First-principles data

Si₂GeSn (R3m, #160) (-1% uniaxial strain along [11-20]) was studied in PBE, where its a-axis length equals 4.109 angstrom, its cell parameter along the c axis equals 20.36 angstrom, its mass per unit volume equals 4.168 g/cm^3, its average nearest-neighbor distance equals 2.469 angstrom, its shortest Ge–X distance (X in the first shell) equals 2.413 angstrom and its maximum distance from Ge to its first-shell neighbors equals 2.588 angstrom.
Within rev-vdW-DF2, W₂Se₃Te (P3m1, #156) is found to have an a-axis length of 3.359 angstrom, a cell parameter along the c axis of 13.35 angstrom, a mass per unit volume of 9.323 g/cm^3, an average nearest-neighbor distance of 2.581 angstrom, a shortest Te–X distance (X in the first shell) of 2.719 angstrom and a maximum distance from Te to its first-shell neighbors of 2.719 angstrom.
the cesium barium lead chloride Cs₂BaPbCl₆ (P4/mmm, #123) (at 6 GPa) was studied in PBE, where its a-axis length equals 5.521 angstrom, its cell parameter along the c axis equals 11.02 angstrom, its mass per unit volume equals 4.068 g/cm^3, its average nearest-neighbor distance equals 2.953 angstrom, its shortest Pb–X distance (X in the first shell) equals 2.685 angstrom and its maximum distance from Pb to its first-shell neighbors equals 2.761 angstrom.
A nanosheet of Sb₂Te₃ (+2% uniaxial strain in its plane, at right angles to a shortest lattice vector) was studied in LDA, where its a-axis length equals 4.181 angstrom, its lattice constant b equals 10.57 angstrom, its average nearest-neighbor distance equals 2.893 angstrom, its geometric thickness (center to center of the outermost atoms) equals 6.345 angstrom, its shortest Sb–X distance (X in the first shell) equals 2.829 angstrom and its maximum distance from Sb to its first-shell neighbors equals 3.290 angstrom.
RuAsP (Pmn21) was studied in PBE, where its a-axis length equals 2.953 angstrom, its lattice constant b equals 5.325 angstrom, its cell parameter along the c axis equals 6.080 angstrom, its mass per unit volume equals 7.189 g/cm^3, its average nearest-neighbor distance equals 2.362 angstrom and its shortest Ru–X distance (X in the first shell) equals 2.348 angstrom. As measured, RuAsP (loellingite, Pnnm) has a density of 7.41 g/cm³ (298 K).
the magnesium tin lead bromide MgSnPbBr₆ (P312, #149) (at 8 GPa) was studied in PBEsol, where its a-axis length equals 6.651 angstrom, its cell parameter along the c axis equals 6.173 angstrom, its mass per unit volume equals 5.825 g/cm^3 and its average nearest-neighbor distance equals 2.611 angstrom.
MgZn2O3 (Cmc21) was studied in PBEsol, where its a-axis length equals 3.259 angstrom, its lattice constant b equals 16.82 angstrom, its cell parameter along the c axis equals 5.193 angstrom, its mass per unit volume equals 4.739 g/cm^3 and its average nearest-neighbor distance equals 1.970 angstrom.
MoReS3Se (P3m1) was studied in PBE+D3(BJ), where its a-axis length equals 3.135 angstrom, its cell parameter along the c axis equals 12.35 angstrom, its mass per unit volume equals 7.223 g/cm^3, its average nearest-neighbor distance equals 2.417 angstrom, its shortest Mo–X distance (X in the first shell) equals 2.398 angstrom and its maximum distance from Mo to its first-shell neighbors equals 2.400 angstrom.
Within PBEsol, YHo3N4 (Pm-3m) is found to have an a-axis length of 4.819 angstrom, a mass per unit volume of 9.492 g/cm^3 and an average nearest-neighbor distance of 2.410 angstrom.
Within PBEsol, HfZr3O8 (Pmm2) (-3% biaxial strain in the (001) plane) is found to have an a-axis length of 3.471 angstrom, a lattice constant b of 6.941 angstrom, a cell parameter along the c axis of 5.244 angstrom, a mass per unit volume of 7.624 g/cm^3, an average nearest-neighbor distance of 2.041 angstrom and a shortest O–X distance (X in the first shell) of 2.031 angstrom.
the hafnium titanium vanadium oxide HfTi₂VO₈ (Imm2, #44) was studied in r²SCAN, where its a-axis length equals 6.495 angstrom, its lattice constant b equals 6.570 angstrom, its cell parameter along the c axis equals 6.067 angstrom, its mass per unit volume equals 5.813 g/cm^3 and its average nearest-neighbor distance equals 1.940 angstrom.
CoBa₂Si₂O₇ (P4̄2₁m, #113) (no spin) was studied in PBEsol, where its a-axis length equals 8.362 angstrom, its cell parameter along the c axis equals 5.188 angstrom, its mass per unit volume equals 4.593 g/cm^3 and its average nearest-neighbor distance equals 1.817 angstrom. As measured, CoBa2Si2O7 (P-421m) has a = 8.171, c = 5.337 Å (293 K, diffraction).
Within PBEsol, AlIn₂P₂Sb (Imm2, #44) (+1.5% biaxial strain in the (100) plane) is found to have an a-axis length of 4.150 angstrom, a lattice constant b of 4.297 angstrom, a cell parameter along the c axis of 18.14 angstrom, a mass per unit volume of 4.521 g/cm^3, an average nearest-neighbor distance of 2.540 angstrom and a shortest In–X distance (X in the first shell) of 2.563 angstrom.
Within PBE+U, the barium strontium manganese oxide Ba₂Sr₂Mn₂O₇ (P2₁/c, #14) is found to have an a-axis length of 7.059 angstrom, a lattice constant b of 5.697 angstrom, a cell parameter along the c axis of 11.16 angstrom and a β angle of the conventional unit cell of 113.7 °.
Within PBE+D3(BJ), Nb₃TaS₄Se₄ (P3m1, #156) (+1.2% biaxial strain in the (0001) plane) is found to have an a-axis length of 3.404 angstrom, a cell parameter along the c axis of 24.29 angstrom, a mass per unit volume of 6.155 g/cm^3, an average nearest-neighbor distance of 2.527 angstrom, a shortest Se–X distance (X in the first shell) of 2.589 angstrom and a maximum distance from Se to its first-shell neighbors of 2.613 angstrom.
MoSSe (P3̄m1, #164) was studied in PBE+D3(BJ), where its a-axis length equals 3.212 angstrom, its cell parameter along the c axis equals 12.42 angstrom, its mass per unit volume equals 6.194 g/cm^3 and its average nearest-neighbor distance equals 2.444 angstrom.
Within rev-vdW-DF2, SnZrWSe6 (P3m1) (at 6 GPa) is found to have an a-axis length of 3.575 angstrom, a cell parameter along the c axis of 17.25 angstrom, a mass per unit volume of 7.549 g/cm^3, an average nearest-neighbor distance of 2.617 angstrom, a shortest Zr–X distance (X in the first shell) of 2.639 angstrom and a maximum distance from Zr to its first-shell neighbors of 2.647 angstrom.
Within PBE, the Li-Mg-Pb compound Li₂MgPb (Fm3̄m, #225) is found to have an a-axis length of 6.825 angstrom, a mass per unit volume of 5.127 g/cm^3 and an average nearest-neighbor distance of 2.955 angstrom. Experiment gives it a = 6.822 Å (diffraction).
Within PBE, GeSi₂N₄ (Cc, #9) (+0.8% uniaxial strain along [100]) is found to have an a-axis length of 6.630 angstrom, a lattice constant b of 9.367 angstrom, a cell parameter along the c axis of 5.727 angstrom, a mass per unit volume of 4.228 g/cm^3, an average nearest-neighbor distance of 1.764 angstrom and a shortest Si–X distance (X in the first shell) of 1.730 angstrom.
the yttrium magnesium zinc selenide Y₄MgZnSe₈ (F4̄3m, #216) (at 0.5 GPa) was studied in PBE, where its a-axis length equals 11.57 angstrom, its mass per unit volume equals 4.619 g/cm^3, its average nearest-neighbor distance equals 2.645 angstrom, its shortest Mg–X distance (X in the first shell) equals 2.592 angstrom, its maximum distance from Mg to its first-shell neighbors equals 2.592 angstrom and its (V − V_0)/V_0 equals -0.918 %.
CoRu3Si4 (Pm) (+1.5% uniaxial strain along [100]) was studied in PBE, where its a-axis length equals 5.771 angstrom, its lattice constant b equals 2.943 angstrom, its cell parameter along the c axis equals 6.259 angstrom, its mass per unit volume equals 7.412 g/cm^3, its average nearest-neighbor distance equals 2.407 angstrom and its shortest Co–X distance (X in the first shell) equals 2.356 angstrom.
Within PBEsol, the yttrium scandium tantalum oxide YScTa₂O₈ (P2, #3) (+0.8% uniaxial strain along [010]) is found to have an a-axis length of 4.944 angstrom, a lattice constant b of 5.696 angstrom, a cell parameter along the c axis of 5.176 angstrom, a mass per unit volume of 7.117 g/cm^3, an average nearest-neighbor distance of 1.966 angstrom and a shortest Y–X distance (X in the first shell) of 2.184 angstrom.
Within PBE, δ′-Ti2N (I41/amd) (+1.6% biaxial strain in the (001) plane) is found to have an a-axis length of 4.215 angstrom, a cell parameter along the c axis of 8.789 angstrom, a mass per unit volume of 4.668 g/cm^3, an average nearest-neighbor distance of 2.039 angstrom, a shortest N–X distance (X in the first shell) of 2.039 angstrom and a maximum distance from N to its first-shell neighbors of 2.113 angstrom. In the lab, unstrained Ti2N (P42/mnm) shows a density of 4.913 g/cm³ (X-ray density). In the lab, unstrained Ti2N (δ', I41/amd) shows a = 4.144, c = 8.787 Å.
Te₂MoO₉ (P3̄m1, #164) (at 10 GPa) was studied in PBE, where its a-axis length equals 5.304 angstrom, its cell parameter along the c axis equals 6.493 angstrom, its mass per unit volume equals 5.197 g/cm^3, its average nearest-neighbor distance equals 1.872 angstrom, its shortest O–X distance (X in the first shell) equals 1.871 angstrom and its maximum distance from O to its first-shell neighbors equals 1.881 angstrom.
the lead mercury sulfide PbHgS₂ (R3̄m, #166) (at 6 GPa) was studied in LDA, where its a-axis length equals 3.920 angstrom, its cell parameter along the c axis equals 18.66 angstrom, its mass per unit volume equals 9.471 g/cm^3, its average nearest-neighbor distance equals 2.710 angstrom, its shortest Pb–X distance (X in the first shell) equals 2.823 angstrom and its maximum distance from Pb to its first-shell neighbors equals 2.823 angstrom.
Within PBE, SnGe₂SiO₈ (Cmm2, #35) is found to have an a-axis length of 6.313 angstrom, a lattice constant b of 6.433 angstrom, a cell parameter along the c axis of 5.899 angstrom, a mass per unit volume of 5.822 g/cm^3, an average nearest-neighbor distance of 1.868 angstrom and a shortest O–X distance (X in the first shell) of 1.827 angstrom.
Within PBE, Cr2Al3Si (Fd-3m) is found to have an a-axis length of 11.11 angstrom.
A nanosheet of hafnium zirconium selenide HfZrSe₄ (-2.4% uniaxial strain in its plane, at right angles to a shortest lattice vector) was studied in PBEsol, where its a-axis length equals 3.749 angstrom, its lattice constant b equals 6.288 angstrom, its average nearest-neighbor distance equals 2.647 angstrom, its geometric thickness (center to center of the outermost atoms) equals 3.187 angstrom, its shortest Hf–X distance (X in the first shell) equals 2.638 angstrom and its maximum distance from Hf to its first-shell neighbors equals 2.660 angstrom.
the Fe-Pt-Ni compound FePt₃Ni₂ (P2/m, #10) was studied in PBEsol, where its a-axis length equals 7.732 angstrom, its lattice constant b equals 2.678 angstrom, its cell parameter along the c axis equals 8.051 angstrom, its mass per unit volume equals 16.11 g/cm^3, its average nearest-neighbor distance equals 2.608 angstrom and its β angle of the conventional unit cell equals 110.3 °.
Within r²SCAN, HfTi7Si8 (Pm) (+1% uniaxial strain along [010]) is found to have an a-axis length of 8.214 angstrom, a lattice constant b of 3.688 angstrom, a cell parameter along the c axis of 8.253 angstrom, a mass per unit volume of 5.074 g/cm^3, an average nearest-neighbor distance of 2.494 angstrom and a shortest Hf–X distance (X in the first shell) of 2.626 angstrom.
Within r²SCAN, the rhenium molybdenum oxide ReMoO₆ (P4/nmm, #129) (-4.5% biaxial strain in the (001) plane) is found to have an a-axis length of 5.052 angstrom, a cell parameter along the c axis of 8.938 angstrom, a mass per unit volume of 5.505 g/cm^3, an average nearest-neighbor distance of 1.759 angstrom, a shortest Re–X distance (X in the first shell) of 1.684 angstrom and a maximum distance from Re to its first-shell neighbors of 2.702 angstrom.
Li2SrGeS4 (I-42m) was studied in LDA, where its a-axis length equals 6.453 angstrom, its cell parameter along the c axis equals 7.569 angstrom, its mass per unit volume equals 3.186 g/cm^3, its average nearest-neighbor distance equals 2.361 angstrom, its shortest Sr–X distance (X in the first shell) equals 3.026 angstrom and its maximum distance from Sr to its first-shell neighbors equals 3.107 angstrom. Measurements on it find a = 6.542, c = 7.751 Å (tetragonal) and a density of 3.027 g/cm³ (tetragonal, calculated from X-ray cell).